Computed values

PBE+D3(BJ) predicts that Cu<sub>2</sub>InGaTe<sub>4</sub> (space group I-4, no. 82) has a calculated widest gap near the Fermi level of 0.290 eV and a calculated gap between filled and empty levels of 0.290 eV. When Cu2InGaTe4 (alloy, I-42d) is measured, the band gap is 1.27 eV (film, optical absorption).